Calculated properties

crystal; symmetry; case; expt.; functional; remark; result
Mn3Co3Pt2; P4mm; +2% (001) biaxial strain; -; PBEsol; not the ground state; "D(E) averaged from about 0.2 eV below to about 0.2 eV above E_F 0.986 states/eV per atom; spin polarisation in the vicinity of the Fermi level -37.53 %; maximum atom-resolved spin moment 3.494 Bohr magnetons"
NiMn3O7; R-3; -; -; PBE+U; -; mean atomic volume 11.3 Å3/atom
ScGaN2; P4/mmm; -; -; PBE; -; mean atomic volume 10.8 Å3/atom
Ti2ZrVSi4; Pmmm; -; -; r2SCAN; -; mean atomic volume 14.9 Å3/atom
MgZnO2; R3m; at a pressure of 6 GPa; -; r2SCAN; -; orientationally averaged effective hole mass (harmonic average) 0.928 m₀
tetragonal AgI; P4/nmm; -; -; GFN1-xTB (tight binding); doubtful: it relaxed to a cell whose proportions differ from the given one's by over 8%; lowest optical-branch frequency at the BZ center (negative for an imaginary mode) -27.84 cm⁻¹
Hf5Nb3; Pm; -; -; LDA; -; "d_min(Hf–first shell) 2.743 Å; maximum first-shell bond length around hafnium 3.140 Å"
GaAl3Sb2As2; Pm; -1% uniaxial strain along [010]; -; PET-OMat-S (machine-learned potential); -; lowest optical-branch frequency at the BZ center (negative for an imaginary mode) 51.70 cm⁻¹
SrSnS3; R3m; at a pressure of 3 GPa; -; PBE; -; relative volume change -5.399 %
BeTe; Fm-3m; -; BeTe (zinc blende (B3), F-43m): bulk modulus = 66.8 GPa (powder, 300 K); PBE; -; bulk elastic modulus 75 GPa
Ca6N2SbAs; Fm-3m; +2.4% biaxial strain in the (110) plane; -; PBE; -; mean atomic volume 23.3 Å3/atom
tungsten disulfide (WS2); -; sheet, uniaxial strain of +4.5% parallel to the shortest primitive vector; -; PBE; -; EA 4.19 eV
Rb2CsScF6; I4/m; +2.4% biaxial strain in the (110) plane; -; r2SCAN; -; calculated bandgap 6.65 eV
rutile iron(II) fluoride; P42/mnm; +3.38% shear, axes [110] and [001]; -; HSE06; doubtful: it includes the strain energy of another functional's geometry; E(ε) − E(0) 1.616 meV per atom
RbBe2BO3F2; R32; -; -; GLLB-SC; -; effective mass of electrons 0.60 m₀
2H-silicon carbide; -; -0.5% (0001) biaxial strain; -; LDA; -; "E(ε) − E(0) 0.988 meV per atom; average in-plane normal stress (+ tensile, − compressive) -3.169 GPa"
InAlAs2; P3m1; under uniaxial strain of +3.6% in the [0001] direction; -; PBEsol; -; mean transverse strain ε_trans -0.712 %
Mn2OTe; R-3m; -; -; SCAN; -; maximum atom-resolved spin moment 4.096 Bohr magnetons
MgFeCr4O8; Imm2; -1.5% uniaxial strain along [100]; -; r2SCAN; -; maximum atom-resolved spin moment 3.564 Bohr magnetons
CdZn2SSe2; Cm; +0.5% uniaxial strain along [100]; -; PBE; -; "maximum first-shell bond length around cadmium 2.672 Å; mean transverse strain ε_trans -0.134 %"
Co4GeSi3; R3; -; -; PET-OMAD-S (machine-learned potential); without LO-TO splitting; maximum zone-center phonon frequency (no LO-TO splitting) 421 cm⁻¹
scandium aluminate (ScAlO3); R3c; -; ScAlO3 (Pnma): bulk modulus = 218 GPa (isothermal equation of state from diffraction to 5.2 GPa); MACE-MPA-0 (machine-learned potential); -; bulk elastic modulus 180 GPa
gallium arsenide (GaAs); P63/mmc; at a pressure of 8 GPa; GaAs (cubic, F-43m) at ambient pressure: density = 5.318 g/cm³ (300 K); PBEsol; -; "unit-cell edge length a 3.591 Å; c-axis lattice parameter 6.232 Å; theoretical density 6.904 g/cc; nearest-neighbor distance averaged over all atoms 2.593 Å; d_min(As–first shell) 2.593 Å; maximum first-shell bond length around arsenic 2.593 Å"
PbHgSeTe; R3m; -; -; PET-OMat-S (machine-learned potential); -; formation enthalpy -0.23 eV atom⁻¹